[r²SCAN+rVV10] tetragonal HgO (#142): volume = 17.9 Å³ per atom; vs measured: HgO (Imm2): volume = 16.13 Å³/atom (diffraction)